First-principles data

At the DFT-LDA level, SbNO2F6 in Cmmm (remark: doubtful: it includes the strain energy of another functional's geometry) shows a formation energy per atom of -1.9 eV per atom. According to DFT-LDA, Be2Zn2STe3 in Pmm2 (at 2 GPa) has a hole eff. mass (directional harmonic avg.) of 0.281 m_e. According to HSE06 hybrid DFT, IrCr$_{2}$AsO$_{8}$ in Cmmm, #65 (remark: doubtful) has a magnetic moment of 0.3 Bohr magnetons per atom. At the BEEF-vdW level, Ta$_{4}$VTi$_{5}$ in P4/mmm, #123 (remark: doubtful: it includes the strain energy of another functional's geometry) shows a formation energy per atom of 0.1 eV per atom. At the evGW0@r2SCAN level, C3H5N9 in P-1 (+1.5% biaxial strain in the (001) plane) shows a calculated min. direct gap of 7.027 eV. At the MACE-MPA-0 (machine-learned potential) level, bridgmanite (MgSiO3) in Pnma shows an atomic volume of 8 Å³/atom. Experimentally, MgSiO3 (Pnma) has a volume of 8.14 Å³/atom (298 K, diffraction). According to SevenNet-l3i5 (machine-learned potential), RuGaH$_{6}$ in R$\bar{3}$, #148 has a minimum optical phonon frequency ω$_{min}$ at the Γ point (imaginary modes negative) of -97.87 cm-1. According to LAK, KSrBi in P4/nmm, #129 has a formation energy per atom of -0.7 eV per atom.